Calculated properties

EAM (force field) run on orthorhombic Ni2PdFe [Pmm2] finished: volume = 12.2 Å³ per atom
HSEsol run on Bi2Te3 (dibismuth tritelluride), ultrathin sheet finished: ionization potential = 5.87 eV
GGA-PBEsol run on monoclinic NbPbSi2C2Sn2 [Pm], 1/1 superlattice finished: calculated band gap = 0.00 eV
GGA-PBEsol run on hexagonal Co3Si2 [P-6m2] finished: density of states within about 0.4 eV of the Fermi level = 0.999 states/eV per atom, spin polarisation near the Fermi level = -25.63 %, largest spin moment on one atom = 0.505 μB
PBE+D3(BJ) run on Hf2N2IBr, ultrathin sheet, parallel-stacked bilayer, I on top of Hf finished: calculated band gap = 0.60 eV
MACE-MPA-0 (machine-learned potential) run on monoclinic Sn2Pd2AuCuAg2 [Pm], 1/1 superlattice (remark: doubtful: it relaxed to a cell whose proportions differ from the given one's by over 8%) finished: energy of formation = -0.18 eV per atom
GGA-PBEsol run on MgHg2Se3 [C2] (remark: doubtful) finished: hole mass (harmonic mean over directions) = 0.527 m_e
GGA-PBEsol run on orthorhombic NbTaNa2O6 [Pmm2], 1/1 superlattice finished: mean electron mass = 0.45 electron masses
HSE06@PBE run on Cs2AgAuO2 [Amm2], 2 + 2 superlattice finished: calculated band gap = 2.49 eV
PBE+D3(BJ) run on In2Te3 (indium sesquitelluride), ultrathin sheet, parallel-stacked bilayer with Te directly above non-interfacial Te finished: density of states within about 0.2 eV of the Fermi level = 0.357 states/eV per atom, binding energy of the two layers = 0.501 J/m²
r²SCAN run on LaScAg2O4 [P2/c], 2 + 2 superlattice finished: mean distance from La to its 6 nearest neighbours = 2.414 Å, mean distance from Sc to its 6 nearest neighbours = 2.150 Å
PBEsol+D3(BJ) run on GeSSe, ultrathin sheet, parallel-stacked bilayer, Se on top of Ge (remark: doubtful) finished: work function = 5.90 eV
DFT-LDA run on CrN [P63/mmc] finished: density = 7.160 g/cm³, mean distance to the nearest neighbour = 1.979 Å, lattice constant a = 2.636 Å, lattice constant c = 10.17 Å, mean distance from Cr to its 6 nearest neighbours = 1.983 Å [measured: CrN (NaCl type, Fm-3m): density 6.1 g/cm³ (X-ray density, X-ray powder diffraction)]
optB88-vdW run on orthorhombic PtPdGe2 [Pmc21], 1/1 superlattice finished: volume = 17.1 Å³ per atom
PET-OMat-S (machine-learned potential) run on Mg2Cu2SnSb [P-4m2], 1 + 1 superlattice finished: shear modulus (Hill average) = 32.70 GPa, Young's modulus (Hill average) = 84.29 GPa, Poisson's ratio (Hill average) = 0.289, longitudinal speed of sound in a polycrystal = 4.385 km/s, transverse speed of sound in a polycrystal = 2.390 km/s, elastic Debye temperature = 291.8 K
r²SCAN run on monoclinic ordered Zr0.5Ti0.5Si [P21/m] finished: energy of formation = -0.86 eV per atom
rev-vdW-DF2 run on GeSb2S4, ultrathin sheet, double layer, interlayer rotation 180°, S at the Sb top site finished: density of states within about 0.2 eV of the Fermi level = 0.125 states/eV per atom, binding energy of the two layers = 0.326 J/m²
GGA-PBE run on Lu [P63/mmc] finished: lattice constant a = 3.511 Å, lattice constant c = 5.465 Å, density = 9.963 g/cm³, mean distance to the nearest neighbour = 3.402 Å, mean distance from Lu to its 12 nearest neighbours = 3.456 Å [measured: a = 3.51 Å (hexagonal), density 9.84 g/cm³ (hcp)]
PBEsol+D3 run on Al3P2As [Cm] finished: volume = 21.0 Å³ per atom
SevenNet-0 (machine-learned potential) run on Sc2Ta2AuAg [Cm] finished: energy of formation = -0.21 eV per atom
PBE+D3(BJ) run on PbI2 (plumbous iodide), ultrathin sheet, 2L, θ = 180°, I aligned over a deeper I atom finished: electron affinity = 3.80 eV
r2SCAN+rVV10 run on trigonal Cu2Ni2PtCo [P3m1], 1/1 superlattice finished: density of states within about 0.4 eV of the Fermi level = 0.900 states/eV per atom, spin polarisation near the Fermi level = -63.26 %, largest spin moment on one atom = 1.941 μB
GGA-PBE run on MgScAu6 [P-6m2], 1 + 1 superlattice finished: volume = 18.1 Å³ per atom
r²SCAN run on WZ aluminium arsenide finished: volume = 22.9 Å³ per atom [measured: AlAs (F-43m): volume 22.67 Å³/atom (diffraction)]